First-principles data

[PET-MAD-S 1.6 (machine-learned potential)] MgPb3S2Se2 (R3m): formation energy = -0.88 eV atom⁻¹
[PBEsol] GaLiCl3Br (No. 1) (remark: without LO-TO splitting): highest Γ-point phonon frequency = 361 cm^-1
[HSE06] Pd6MnNb (No. 123), at 10 GPa: stiffness matrix element C13 = 179.6 GPa, stiffness matrix element C33 = 316.1 GPa, stiffness matrix element C44 = 128.2 GPa, maximum site-projected spin moment = 4.496 μ_B, ν_H = 0.304, polycrystalline P-wave velocity = 5.665 km s⁻¹
[r²SCAN+SOC] molybdenum mononitride (No. 194), +3% shear strain between [0001] and [11-20]: electronic DOS in a window of about ±0.2 eV centered on the Fermi energy = 0.363 states/eV per atom, E_strain = 6.483 meV/atom, shear component of the stress tensor = 6.957 GPa
[SevenNet-l3i5 (machine-learned potential)] manganese carbodiimide (No. 187): volume = 11.8 Å³/atom
[MGGAC] Ga2LaAg3O6 (No. 12), +2% uniaxial strain along [100]: hole effective mass m_h* harmonically averaged over directions = 1.342 mₑ
[WC] tungsten mononitride (No. 62): calculated band-gap energy = 0.00 eV
[optPBE-vdW] Ir3Co4Ni (P4mm), on the lattice of Ir3Co4Pt: net magnetization = 0.79 μB per atom
[LDA] Mo6BaKTe6 (No. 174) (remark: doubtful: it includes the strain energy of another functional's geometry): formation energy = -0.55 eV atom⁻¹
[PBEsol+D3(BJ)] SnHgBeSe4 (No. 82): volume = 24.2 Å³/atom
[PBEsol] Pt3Co4 (No. 44): net magnetization = 1.15 μB per atom
[SevenNet-l3i5 (machine-learned potential)] ordered Ta0.25Nb0.75Pt2 (No. 71): formation energy = -0.71 eV atom⁻¹
[OFR2] cubic BaPbO3 (Pm-3m): volume = 15.8 Å³/atom [observed: BaPbO3 (C2/m): volume 15.47 Å³/atom (diffraction)]
[r2SCAN] Ti10ON (No. 2), +2% uniaxial strain along [001], other dimensions held: electronic DOS in a window of about ±0.4 eV centered on the Fermi energy = 0.795 states/eV per atom, E_strain = 4.716 meV/atom, uniaxial stress (tension positive) = 4.835 GPa
[HISS] Rh4AgCu (Amm2): electronic DOS in a window of about ±0.2 eV centered on the Fermi energy = 0.644 states/eV per atom
[PBEsol] AlInS3 (No. 161), -1% biaxial strain in the (0001) plane: lattice strain perpendicular to the (0001) planes = 0.761 %
[LDA (VWN)] ZnMg5 (No. 51): electronic DOS in a window of about ±0.4 eV centered on the Fermi energy = 0.371 states/eV per atom
[MACE-MPA-0 (machine-learned potential)] Bi2SbS2 (No. 12): wavenumber of the lowest-lying optical phonon at the Brillouin zone centre (negative if imaginary) = 31.80 cm^-1
[PBEsol] Co7Ti (No. 225), -1.5% biaxial strain in the (001) plane: electronic DOS in a window of about ±0.2 eV centered on the Fermi energy = 1.248 states/eV per atom, DOS spin polarization near E_F = -44.15 %, maximum site-projected spin moment = 1.349 μ_B, magnetocrystalline anisotropy K per atom (K > 0 for an easy axis) = 0.022 meV/atom, magnetocrystalline anisotropy energy density (positive for an easy axis) = 0.335 MJ/m³, element-resolved orbital moment for the most magnetic element = 0.057 μ_B
[SCAN] PdPt2La3Mg3 (No. 189) (remark: doubtful: it includes the strain energy of another functional's geometry): formation energy = -0.98 eV atom⁻¹
[HSE06] Mg4NiPtS8 (C2/m), -1.6% uniaxial strain along [100]: calculated band-gap energy = 0.00 eV
[MS-B86bl] ZrTeSe2 (No. 6): electronic DOS in a window of about ±0.2 eV centered on the Fermi energy = 0.136 states/eV per atom
[SOGGA] InTi3Zr3Hf (No. 156): electronic DOS in a window of about ±0.4 eV centered on the Fermi energy = 1.120 states/eV per atom
[vdW-DF3-opt1] AlTlRh4Sc2 (No. 123): calculated band-gap energy = 0.00 eV
[r2SCAN] WV2ZrN2 (No. 119): volume = 11.8 Å³/atom
[CHGNet 0.3.0 (machine-learned potential)] NiLaBaSbO6 (No. 8): arithmetic mean of the Voigt and Reuss shear moduli = 44.92 GPa, Young's modulus E in the Hill approximation = 121.4 GPa, ν_H = 0.351, polycrystalline P-wave velocity = 5.364 km s⁻¹, transverse wave speed c_T in a polycrystalline solid = 2.568 km s⁻¹, elastic Debye temperature θ_D = 361.3 K
[PBEsol] Co4IrTi (No. 216), -1.2% uniaxial strain along [001]: mass per unit volume = 11.28 g/cm³, mean nearest-neighbour distance = 2.433 Å, d_min(Ti–first shell) = 2.691 Å, longest Ti–neighbour distance in the first coordination sphere = 2.833 Å, average Poisson strain = 0.400 %
[PET-OMat-S (machine-learned potential)] IrNi2Sn (P4/mmm): arithmetic mean of the Voigt and Reuss shear moduli = 78.88 GPa, Young's modulus E in the Hill approximation = 207.7 GPa, stiffness matrix element C11 = 276.8 GPa, stiffness matrix element C12 = 174.8 GPa, stiffness matrix element C13 = 142.3 GPa, stiffness matrix element C33 = 242.1 GPa
[r²SCAN0] ZnPbSe2 (No. 122): calculated lowest direct band-gap energy E_dir = 2.728 eV
[r2SCAN] V4Fe2NiPtSn4 (I-4): elastic Debye temperature θ_D = 322.2 K
[N12] Pd6AlSb (Amm2): electronic DOS in a window of about ±0.4 eV centered on the Fermi energy = 0.469 states/eV per atom
[PBEsol] CuSr2Sb (No. 225), on the lattice of Sr2AuSb: calculated band-gap energy = 0.23 eV